Computed values

compound, symmetry, system, theory, remark, result, expt.
CdY2Se4, "Fd-3m, cubic", pressurized to 0.5 GPa, RPBE, -, direction-averaged hole mass mh (harmonic mean) 0.356 mₑ, -
Mg3P2 (magnesium phosphide), "Pn-3m, cubic", "+1.5% (111) biaxial strain, out-of-plane dimension fixed", HSE06@PBE, -, calculated band gap Eg 1.74 eV, unstrained Mg3P2 (Ia-3): band gap = 1.6 eV (approximate value)
AlGaSe3, C2/m, -, PBE+D3(BJ), doubtful, N(E) within ~0.2 eV of EF 0.039 states/eV per atom, -
ordered CdSn0.5Ge0.5O3, "R3, rhombohedral", -0.5% isotropic strain within the (0001) plane, HSE06@PBE, -, calculated minimum direct band gap 2.128 eV, -
tetradymite-type Sb2SeTe2, R-3m, +2% biaxial strain in the (0001) plane, LDA, without LO-TO splitting, highest optical phonon frequency at Γ 173 cm-1, "unstrained Sb2SeTe2 (rhombohedral tetradymite-type, R-3m): highest zone-centre phonon = 168 cm⁻¹ (300 K, polarised micro-Raman)"
ordered In0.75Sc0.25N, "P3m1, trigonal", -, SevenNet-l3i5 (machine-learned potential), -, V/N 15.7 Å³ per atom, -
C15 Co2Ti, "Fd-3m, cubic", -, GGA-PBEsol, -, lowest zone-center optical phonon frequency (negative if imaginary) -31.60 cm-1, -
Cd5Hg2S6Te, "R3m, rhombohedral", -, PBE+D3, -, bulk modulus B0 53 GPa, -
β-lead dioxide, "P42/mnm, tetragonal", -2% [001] uniaxial strain, SevenNet-l3i5 (machine-learned potential), -, V/N 14.6 Å³ per atom, unstrained PbO2 (P42/mnm): volume = 13.87 Å³/atom (diffraction)
MoHfN2, "Pmmn, orthorhombic", cell parameters taken from HfZrN2, PBE+rVV10L, -, N(E) within ~0.2 eV of EF 0.222 states/eV per atom, -
RhPdCoFe, "Pmmm, orthorhombic", cell parameters taken from FeCoPdNi, GGA-PBEsol, -, N(E) within ~0.2 eV of EF 1.040 states/eV per atom; average vF 3.146 10⁵ m/s; spin polarisation of the electronic states near the Fermi level -3.99 %; maximum site-projected spin moment 2.763 Bohr magnetons, -
SrTi2ZrO6, P4/mmm, -, GGA-PBEsol, -, calculated density 5.416 g/cm³; average nearest-neighbour interatomic distance 2.059 Å; a-axis length 3.856 Å; c-axis length 7.642 Å; average of the 12 shortest interatomic distances from the Zr site 2.626 Å, -
CSiO4, "I-4, tetragonal", -, SCAN, doubtful: it includes the strain energy of another functional's geometry, ΔHf -2.03 eV/atom, -
vacancy-ordered double perovskite rubidium hexachloroplatinate, -, -, HSE06@PBE, -, calculated minimum direct band gap 3.252 eV, -
shandite-type SnInCo3S2, -, -, GGA-PBEsol, -, calculated density 7.489 g/cm³; average nearest-neighbour interatomic distance 2.283 Å; a-axis length 5.216 Å; c-axis length 13.40 Å; average of the 6 shortest interatomic distances from the In site 2.693 Å, a = 5.314 Å (rhombohedral)
SnZrHfS6, "P3m1, trigonal", "+2% (0001) biaxial strain, out-of-plane dimension fixed", PBE+D3(BJ), -, energy relative to the unstrained structure 8.142 meV atom⁻¹; half-trace of the in-plane stress tensor (compression negative) 3.072 GPa, -
LaBiAl2O6, R32, -4.5% biaxial strain in the (0001) plane, PBE+D4, -, energy relative to the unstrained structure 65.99 meV atom⁻¹; half-trace of the in-plane stress tensor (compression negative) -22.87 GPa, -
Sn2PbBaO6, "P4/mmm, tetragonal", pressurized to 10 GPa, GGA-PBEsol, -, V/N 13.1 Å³ per atom, -
CdHgSSe, P3m1, -3% biaxial strain in the (0001) plane, GGA-PBEsol, -, perpendicular strain ε⊥ along the (0001) normal 2.791 %, -
ordered CdTe0.5Se0.5, "P-4m2, tetragonal", -1.5% isotropic strain within the (001) plane, PW91, -, energy relative to the unstrained structure 1.932 meV atom⁻¹; half-trace of the in-plane stress tensor (compression negative) -0.626 GPa, -
AgAl3, C2/m, started as P-1, GGA-PBE, -, a-axis length 18.87 Å; length of lattice vector b 2.882 Å; c-axis length 4.957 Å; calculated density 4.668 g/cm³; average nearest-neighbour interatomic distance 2.841 Å; conventional-cell β 94.76 °, -
Ru2TaTi, "P4/mmm, tetragonal", -, GGA-PBE, "doubtful: the average over energy may be far from the value at the Fermi level itself, and can even change the other way", N(E) within ~0.2 eV of EF 0.808 states/eV per atom, -
Co2Ni2CuPd, P3m1, +1% uniaxial strain along [0001], GGA-PBE, -, V/N 12.0 Å³ per atom, -
Bi3SbS3Te3, -, "sheet, -1% in-plane biaxial strain", PBE+D3, -, conduction-band effective mass 0.13 mₑ, -